crystal, symmetry, measured, theory, result
Cs₂Li₂GeO₄, "P1̄, triclinic", volume 16.72 Å³/atom (diffraction), the RPA on the volume (on r2SCAN's orbitals), RPA atomic volume 16.51 Å³ per atom
BaCaNi₃Ge₂, "Pmma, orthorhombic", -, r2SCAN meta-GGA, magnetization M 0.00 μB/atom